Q: What does r²SCAN give for Hf substituting for Zr in Zr3Zn3N (space group Fd-3m) (1 in 12)?
A: The cell length a is 12.07 angstrom, the mean distance between the dopant and its 2 nearest neighbours is 2.229 angstrom and the per-atom volume change ΔV/V_0 is -0.280 %.

Experimentally, undoped CuGaO2 (R-3m) has a band gap of 2.55 eV (powder, optical absorption).
Q: What does HSE give for a S-for-O substitution in 3R-copper(I) gallium oxide (with 12.5% sulfur)?
A: The calculated widest gap in the density of states around E_F is 2.407 eV and the calculated E_LUMO − E_HOMO is 2.407 eV.

Task: estimate the GGA-PBEsol result for AgLiMnAsTe4 (space group I-4).
Answer: ρ_calc 5.271 g/cc, mean distance to the closest neighbouring atom 2.638 angstrom, cell length a 6.325 angstrom, length of lattice vector c 11.89 angstrom, average nearest-neighbor distance around Li (CN = 4) 2.701 angstrom and average nearest-neighbor distance around Mn (CN = 4) 2.590 angstrom

Q: What does r²SCAN give for the (100) surface of Cu8Sb (space group I4/mmm) (7.8 Å film)?
A: The density of states N(E) averaged over approximately E_F ± 0.2 eV is 0.189 states/eV per atom.

Q: What does r²SCAN+rVV10 give for NiCo3S8 (space group C2/m)?
A: The E_form is -0.46 eV/atom.

Task: estimate the HISS result for Zn2Cd3S3Te2 (space group Cm).
Answer: calculated direct gap E_g,dir 1.847 eV

Task: estimate the r²SCAN result for CuSn2As3 (space group Cc).
Answer: E_form -0.11 eV/atom

Q: What does GGA-PBEsol give for Ru9ZrHf2C3 (space group P-3m1)?
A: The density of states N(E) averaged over approximately E_F ± 0.4 eV is 0.328 states/eV per atom and the ΔH_mix relative to HfRu3C (Pm-3m) and ZrRu3C (Pm-3m) is 0.140 meV atom⁻¹.

Q: What does r²SCAN give for Ag2Pt4Se7S (space group C2) (well-separated dopants)?
A: The density of states N(E) averaged over approximately E_F ± 0.4 eV is 0.467 states/eV per atom and the pair interaction energy (negative = attractive) is 0.042 eV.

Q: What does GGA-PBEsol give for Ni2Co(001) (space group I41/amd) (film 20.7 angstroms in thickness)?
A: The magnetic moment is 1.02 μB per atom.

Task: estimate the HSE result for a neutral missing In atom (site 4 of 5) in GaIn5As3Sb3 (space group P3m1) (36 atoms per supercell).
Answer: calculated E_LUMO − E_HOMO 0.000 eV and largest on-site spin moment 0.120 Bohr magnetons

Q: What does rVV10 give for a 2D sheet of SnHfS4 (space group Pmc21) (1L nanosheet) (remark: doubtful: the gap is so narrow that the bands may be inverted)?
A: The average electron effective mass is 0.34 m0.

Task: estimate the GGA-PBEsol result for Ta2Ni3Rh (space group Amm2).
Answer: ρ_calc 13.23 g/cc, mean distance to the closest neighbouring atom 2.582 angstrom, cell length a 4.473 angstrom, unit cell dimension b 4.487 angstrom, length of lattice vector c 8.015 angstrom and average nearest-neighbor distance around Rh (CN = 12) 2.720 angstrom

Q: What does r²SCAN give for MoW2ZrN2(110) (space group P4mm) (film 4.3 angstroms in thickness) (remark: doubtful)?
A: The density of states N(E) averaged over approximately E_F ± 0.2 eV is 0.883 states/eV per atom.

Q: What does N12 give for a neutral missing S atom in neptunium monosulfide (space group Pm-3m) (32 atoms per supercell)?
A: The density of states N(E) averaged over approximately E_F ± 0.4 eV is 2.508 states/eV per atom, the degree of spin polarisation around E_F is 84.36 %, the net μ_spin per cell is 73.59 Bohr magnetons and the largest on-site spin moment is 4.302 Bohr magnetons.

Task: estimate the SOGGA11 result for Lu3Sb3TeO12 (space group P1) (remark: doubtful: it includes the strain energy of another functional's geometry).
Answer: E_form -1.67 eV/atom

Task: estimate the BEEF-vdW result for CuZn2BSe4 (space group C2).
Answer: calculated VBM–CBM gap 1.06 eV

Q: What does BEEF-vdW give for GaInAuCa(100) (space group C2/m) (film 15.6 angstroms in thickness)?
A: The E_vac − E_F is 3.38 eV.

Q: What does DFT-LDA give for Pt substituting for Pd in L12 Pd3Sn (space group Pm-3m) (1 in 24)?
A: The calculated E_LUMO − E_HOMO is 0.000 eV.

Task: estimate the PET-MAD-S 1.6 (machine-learned potential) result for GaIn4As5(100) (space group I-4) (film 14.2 angstroms in thickness).
Answer: surface energy σ 0.92 J/m2

Q: What does r²SCAN give for an As-for-O substitution (site 3 of 3) in TaSnO3 (space group C2) (with 5.56% arsenic)?
A: The cell length a is 5.475 angstrom, the unit cell dimension b is 9.377 angstrom, the length of lattice vector c is 7.083 angstrom, the mean distance between the dopant and its 2 nearest neighbours is 2.744 angstrom and the per-atom volume change ΔV/V_0 is 6.944 %.

Task: estimate the HSEsol result for a Cu-for-Pt substitution in AuPd6Pt (space group P4/mmm) (on 1 of 4 sublattice sites).
Answer: density of states N(E) averaged over approximately E_F ± 0.4 eV 1.029 states/eV per atom

Task: estimate the HSE result for Ni2PtRu (space group P4/mmm).
Answer: density of states N(E) averaged over approximately E_F ± 0.2 eV 0.516 states/eV per atom

Task: estimate the GGA-PBEsol result for a Cl-for-N substitution in PdMn7N2 (space group P4/mmm) (on 1 of 8 sublattice sites) (remark: doubtful).
Answer: energy of substitution 4.42 eV